DFT results

LuScV2O8 in I-4 by PBEsol -> formation enthalpy -2.9 eV per atom
GaAl5As3Sb3 in Pmm2, Se at the Sb position (site 1 of 3), sublattice concentration 1/6 by TM (remark: doubtful: it includes the strain energy of another functional's geometry) -> substitutional energy -0.2 eV
IrPt2(10-10) slab in P-3m1, 12.0 Å thick by PBEsol -> WF 5.6 eV
CaYIr2Ga in Imm2, (010) surface, 8.6 Å film by HSE06 (remark: doubtful) -> mean density of states in a window of roughly ±0.2 eV centred on EF 0.311 states/eV per atom
RuPtNi2(100) slab in I-4m2, 3.6 Å thick by PBEsol -> surface energy γ 2.7 J m-2
Hf3NbMn8 in P3m1, Ti at the Hf position (next to 1 Hf, 12 Mn and 3 Nb), sublattice concentration 1/9 by PBEsol -> mean density of states in a window of roughly ±0.4 eV centred on EF 1.335 states/eV per atom, spin polarization near EF 5.39 %, largest single-site spin moment (m_max) 0.526 Bohr magnetons
BaPt2P3 in P21/c by r2SCAN -> cell length a 8.363 Å, unit-cell parameter b 5.797 Å, c-axis lattice parameter 11.70 Å, cell angle beta (conventional cell) 106.8 degrees; vs experiment: a = 8.352 Å (X-ray diffraction, on the paper's own axes)
In2Si2O7 in C2/m, Fe at the Si position, sublattice concentration 1/8 by HSE06 -> substitutional energy 6.3 eV
CaAu6Ge2 in P4/mmm, neutral Ca self-interstitial, 36-atom host supercell by PBEsol -> mean density of states in a window of roughly ±0.4 eV centred on EF 0.311 states/eV per atom
KNbO3 in Amm2, neutral O interstitial, 30-atom cell, from the pure elements by r2SCAN -> formation energy 1.7 eV
Mg2VIn3S8 in R-3m, neutral interstitial Cu atom, 28-atom host supercell by r2SCAN -> mean density of states in a window of roughly ±0.4 eV centred on EF 0.152 states/eV per atom, spin polarization near EF 99.84 %, total spin magnetic moment of the cell 5 Bohr magnetons, largest single-site spin moment (m_max) 2.285 Bohr magnetons
In2AlP3 in Pm, Zn at the Al position (site 2 of 2), sublattice concentration 1/4 by r²SCAN+D3(BJ)-ATM -> substitutional energy 1.6 eV
Ti2As(001) slab in I4/mmm, 7.0 Å thick by PBEsol -> WF 3.2 eV
BaCoAuP in P4/nmm by SevenNet-l3i5 (machine-learned potential) (remark: without LO-TO splitting) -> highest optical phonon frequency at Γ 333 cm^-1
Nb2Sn3S6Se4 in Cm, nanosheet, 1-layer-thick film by HISS -> computed energy gap 0.6 eV
Ag5Al3 in C2/m, neutral missing Ag atom (site 2 of 3), 24-atom supercell, Ag-rich conditions by PET-OMat-S (machine-learned potential) -> formation energy 0.7 eV